Calculated properties

Calculations on MoLu2N2O2 (P-6m2, hexagonal) with MACE-MPA-0 (machine-learned potential) (remark: without LO-TO splitting) yield a highest optical phonon frequency at Γ of 574 cm-1. With PBE+D3(BJ), we obtain for HfSSe (C2/m, monoclinic) (at p = 4.5 GPa) (remark: without LO-TO splitting) a highest optical phonon frequency at Γ of 324 cm-1. Calculations on ordered Sc0.5In0.5N (R-3m, rhombohedral) with r2SCAN (remark: without LO-TO splitting) yield a highest optical phonon frequency at Γ of 600 cm-1. Calculations on NaNO2 (Imm2, orthorhombic) (under uniaxial strain of +1.6% in the [010] direction) with PBE (remark: without LO-TO splitting) yield a highest optical phonon frequency at Γ of 1289 cm-1. Experiment gives unstrained NaNO2 (Imm2) a highest zone-centre phonon of 1327 cm⁻¹ (powder, Raman). Calculations on a 2D sheet of WTe2 with PBEsol (remark: without LO-TO splitting) yield a highest optical phonon frequency at Γ of 247 cm-1. With PBEsol, we obtain for a sheet of Sb2SeTe2 (remark: without LO-TO splitting) a highest optical phonon frequency at Γ of 187 cm-1. With PBE+D3(BJ), we obtain for 2H-WSe2 (P63/mmc) (-1.2% uniaxial strain along [0001]) (remark: without LO-TO splitting) a highest optical phonon frequency at Γ of 307 cm-1. When unstrained WSe2 (P63/mmc) is measured, the highest zone-centre phonon is 310 cm⁻¹ (resonant Raman scattering). Calculations on InBN2 (R3m, rhombohedral) with PBE (remark: without LO-TO splitting) yield a highest optical phonon frequency at Γ of 1206 cm-1.